Simulation summary

Na2HfTeO6 in R-3 / CAM-B3LYP+SOC / elastic stiffness constant C33: 260.8 GPa / elastic stiffness constant C44: 75.37 GPa / isotropic Poisson ratio (VRH): 0.260 / longitudinal sound velocity vl (polycrystalline): 6.556 km/s / aggregate shear-wave velocity VS: 3.732 km/s / θD from the mean sound velocity: 542.4 K
ordered CdAl0.5In1.5O4 in R-3m / PBEsol (remark: doubtful) / hole eff. mass (directional harmonic avg.): 1.483 mₑ
1T-vanadium(IV) sulfide, +1.2% [11-20] uniaxial strain / r²SCAN-L / net spin moment: 0.3 Bohr magnetons per atom
CuAgCdGeS3Se in P1 / SCAN / calculated energy band gap: 0.5 eV
NaIn3P2Te2 in P-4m2, biaxial ε∥ = -1%, (001) plane / PBEsol / ΔE vs. the undeformed cell: 1.154 meV per atom / mean in-plane normal stress in the tension-positive convention: -0.605 GPa
Hf3VC4 in Pmmm / HSE06 (remark: doubtful: it includes the strain energy of another functional's geometry) / ΔEf: -0.8 eV atom⁻¹
Ca3Nb2O8 in C2/m / r²SCAN / low-frequency dielectric constant: 18; vs observed: Ca3Nb2O8 (phase not stated): static permittivity = 41 (ceramic, at 8.6 GHz)
ZrTiW in Imma / PBEsol / B0: 160 GPa
SrGeV2O8 in P-3 / r²SCAN / electron effective mass: 2.82 mₑ
TiN2O6F2 in P-3 / rVV10 / atomic volume: 11 Å³ per atom
Hf2PdH2 in I4/mmm / HSE06 / calculated energy band gap: 0.0 eV
Sr2In3Sn in Cm / PBEsol / density of states within about 0.2 eV of the Fermi energy: 0.430 states/eV per atom / G_VRH: 19.46 GPa / Young's modulus E in the Hill approximation: 50.17 GPa / orientationally averaged unscreened plasma frequency: 3.308 eV / ⟨ρλ⟩ (orientational average): 24.84 10⁻¹⁶ Ω m² / isotropic Poisson ratio (VRH): 0.289
Na2NiZnO4 in P2/m, +2.4% uniaxial strain along [100] / PBEsol / density of states within about 0.2 eV of the Fermi energy: 0.343 states/eV per atom / ΔE vs. the undeformed cell: 3.002 meV per atom / σ_uniaxial (tensile > 0): 3.985 GPa
In2CF2 in P-3m1 / PBEsol (remark: without LO-TO splitting) / highest Γ-point phonon frequency: 455 cm^-1
ordered Fe2As0.5P0.5 in Imma / PBEsol (remark: not the ground state; doubtful: it relaxed to a cell whose proportions differ from the given one's by over 8%) / density of states within about 0.4 eV of the Fermi energy: 1.017 states/eV per atom / spin polarisation in the vicinity of the Fermi level: -46.59 % / G_VRH: 58.72 GPa / Young's modulus E in the Hill approximation: 159.8 GPa / maximum spin magnetic moment on a single atom: 1.847 Bohr magnetons / isotropic Poisson ratio (VRH): 0.360
yttrium orthotantalate (YTaO4) in C2/m / HSE06 (remark: doubtful: it includes the strain energy of another functional's geometry) / ΔEf: -3.4 eV atom⁻¹; vs observed: YTaO4 (M' monoclinic, P2/c): formation enthalpy = -2067 kJ/mol, or -3.571 eV/atom (powder, 298 K, oxide melt solution calorimetry with literature oxide enthalpies)
LuY2N3 in Imm2 / PBEsol / low-frequency dielectric constant: 12
ordered Cs0.75Rb0.25Sr0.5Ca0.5As in Fmm2 / SevenNet-l3i5 (machine-learned potential) / atomic volume: 40 Å³ per atom
ordered Na0.5Li1.5ZrSe3 in C2 / PBEsol / atomic volume: 21 Å³ per atom
CaLaIr2 in Fm-3m / SevenNet-0 (machine-learned potential) / ΔEf: -0.4 eV atom⁻¹
MgLaCuP2 in P3m1 / r²SCAN / lowest Γ-point phonon frequency excluding acoustic modes (imaginary reported as negative): 95.73 cm^-1 / ε∞ (isotropic average): 12.03 / static refractive index n(0) averaged over directions: 3.468
BaPbS2 in Pm / AM05 / calculated direct band gap: 1.290 eV
BaMgC2O6 in R-3 / BLYP / ΔEf: -2.3 eV atom⁻¹; vs observed: BaMgC2O6 (R-3c): formation enthalpy = -2351 kJ/mol (298.15 K, temperature dependence of the solubility product)
lithium niobite (LiNbO2), +2% (10-10) biaxial strain, out-of-plane dimension fixed / HISS / calculated direct band gap: 2.552 eV / ΔE vs. the undeformed cell: 9.337 meV per atom / mean in-plane normal stress in the tension-positive convention: 7.656 GPa